Task: estimate the DFT-PBE result for cubic Fe (space group Fm-3m, cubic) (remark: doubtful).
Answer: bulk modulus 284 GPa
When Fe (Im-3m) is measured, the bulk modulus is 169.8 GPa (293 K, soft).

Task: estimate the EAM (force field) result for trigonal Co4Cu3Al7 (space group P3m1, trigonal) (remark: doubtful: it relaxed to a cell whose proportions differ from the given one's by over 8%).
Answer: bulk modulus 81 GPa

Q: What does PET-OMat-S (machine-learned potential) give for rhombohedral Hf2ZrV2O10 (space group R3m, rhombohedral)?
A: The bulk modulus is 243 GPa.

Q: What does DFT-PBE give for rocksalt CrN (space group Fm-3m, cubic) (remark: not the ground state)?
A: The bulk modulus is 201 GPa.
Measurements on CrN (Fm-3m) find a bulk modulus of 257 GPa (powder, 300 K, synchrotron X-ray diffraction in a large-volume press).

Q: What does DFT-PBEsol give for tetragonal Li2HfWO6 (space group P4/m, tetragonal)?
A: The bulk modulus is 146 GPa.

Task: estimate the PET-OMat-S (machine-learned potential) result for hexagonal NdFeCuSi3 (space group P-6m2, hexagonal).
Answer: bulk modulus 127 GPa

Task: estimate the SevenNet-l3i5 (machine-learned potential) result for rhombohedral Li2TaNbS6 (space group R-3, rhombohedral).
Answer: bulk modulus 56 GPa

Q: What does PBE+D3(BJ) give for wurtzite ZnO (space group P63mc)?
A: The bulk modulus is 134 GPa.
Measurements on it find a bulk modulus of 143.58 GPa (wurtzite, single crystal, 293 K, adiabatic, Hill average, ultrasonic pulse).

Q: What does PET-OMAD-S (machine-learned potential) give for trigonal ZrTa5C6 (space group P-3m1, trigonal)?
A: The bulk modulus is 290 GPa.

Q: What does SevenNet-0 (machine-learned potential) give for tetragonal Mg3SeTe2 (space group I-4m2, tetragonal)?
A: The bulk modulus is 38 GPa.

Task: estimate the MACE-MPA-0 (machine-learned potential) result for HfW2N3 (space group I4/mmm).
Answer: bulk modulus 333 GPa

Task: estimate the DFT-PBEsol result for cubic CuZnAs (space group F-43m, cubic).
Answer: bulk modulus 91 GPa

Q: What does DFT-PBEsol give for cubic Mg3SnO (space group Pm-3m, cubic)?
A: The bulk modulus is 75 GPa.

Q: What does PET-OMAD-S (machine-learned potential) give for TiMo5N6 (space group C2/m)?
A: The bulk modulus is 331 GPa.

Q: What does DFT-PBEsol give for trigonal In2GaP3 (space group P3m1, trigonal)?
A: The bulk modulus is 71 GPa.

Q: What does MACE-MPA-0 (machine-learned potential) give for monoclinic Ba3HfTi2O9 (space group Cm, monoclinic)?
A: The bulk modulus is 104 GPa.

Q: What does MACE-MPA-0 (machine-learned potential) give for Li2MnCl4 (space group Fmmm)?
A: The bulk modulus is 35 GPa.

Task: estimate the PET-OMat-S (machine-learned potential) result for cubic AlWCo4 (space group F-43m, cubic).
Answer: bulk modulus 223 GPa

Q: What does DFT-PBEsol give for trigonal LuYO3 (space group P3m1, trigonal)?
A: The bulk modulus is 159 GPa.

Task: estimate the SevenNet-0 (machine-learned potential) result for YSc2In2N5 (space group Immm).
Answer: bulk modulus 175 GPa

Q: What does MACE-MPA-0 (machine-learned potential) give for tetragonal SnGeO4 (space group I-4m2, tetragonal)?
A: The bulk modulus is 148 GPa.

Task: estimate the PET-OMAD-S (machine-learned potential) result for hexagonal YSi2.
Answer: bulk modulus 86 GPa

Task: estimate the MACE-MPA-0 (machine-learned potential) result for triclinic HfGeSi2N4O2 (space group P1, triclinic).
Answer: bulk modulus 91 GPa

Q: What does PBEsol+D3 give for zincblende GaSb?
A: The bulk modulus is 56 GPa.
Measurements on it find a bulk modulus of 56 GPa (zincblende).